Simulation summary

Compound, Space group, System, observed, Theory, Remark, Result
ordered CdS0.5Te0.5, P3m1, -, -, B3LYP, -, calculated smallest direct gap 1.106 eV
Fe6PtPd5, P4/mmm, uniaxially strained by -2.4% along [100], -, r²SCAN, -, magnetic moment 1.72 Bohr magnetons per atom
ordered Pd2Ge0.5Sn0.5, P-6m2, -, -, PBEsol, -, ΔH_f -0.47 eV per atom
ordered Sn0.3Si0.7, R3m, biaxially strained by -3% in the (0001) plane, -, PBEsol, doubtful, electronic DOS in a window of about ±0.2 eV centered on the Fermi energy 0.115 states/eV per atom
monoclinic hafnia, -, uniaxially strained by +2.4% along [010], -, PW91, -, m_h* (harmonic average over directions) 2.829 m₀
KBiHf2O6, Amm2, -, -, PBEsol, -, effective mass of electrons 1.07 m₀
Ba3SrNb2O9, P-3m1, -, Ba3SrNb2O9 (P63/mmc): volume 16.33 Å³/atom (diffraction), PET-MAD-S 1.6 (machine-learned potential), -, volume per atom 15.7 Å3/atom
WTeO6, P4mm, -, -, MACE-MPA-0 (machine-learned potential), -, volume per atom 14.1 Å3/atom
SbVAs2Br2, P-6m2, -, -, PBE+D3(BJ), -, electronic DOS in a window of about ±0.2 eV centered on the Fermi energy 0.441 states/eV per atom; degree of spin polarisation around E_F 24.75 %; largest atomic spin magnetic moment 0.807 μ_B
Ga4P3N, P-43m, -, -, LDA, -, volume per atom 17.3 Å3/atom
Sn3GeS8, -, sheet, -, r²SCAN, -, ionization potential (IP) 6.96 eV
CoNi2GeSi2, Pm, -, -, PET-OMat-S (machine-learned potential), without LO-TO splitting, ω_max(Γ) 395 cm^-1